First-principles data

As measured, EuIrGe3 (I4mm) has a saturation moment per atom of 1.4 μB (single crystal, in a saturating field, high-field magnetization). According to BEEF-vdW, tetragonal europium iridium germanide (EuIrGe3) (I4mm, tetragonal) (remark: in its own antiferromagnetic order) has a net magnetization of 0.00 Bohr magnetons per atom.

At the rVV10 level, hexagonal Y-Sn compound Y5Sn3 (P63/mcm, hexagonal) shows a net magnetization of 0.00 Bohr magnetons per atom.

At the r2SCAN meta-GGA level, monoclinic GdCd4O(BO3)3 (Cm, monoclinic) (remark: in its own antiferromagnetic order) shows a net magnetization of 0.00 Bohr magnetons per atom.

Experiment gives NaYbS2 (R-3m) a saturation moment per atom of 0.4 μB (in a saturating field, in the basal plane, high-field magnetization). According to rev-vdW-DF2, rhombohedral sodium ytterbium sulfide (NaYbS2) (R-3m, rhombohedral) (remark: in its own antiferromagnetic order) has a net magnetization of 0.00 Bohr magnetons per atom.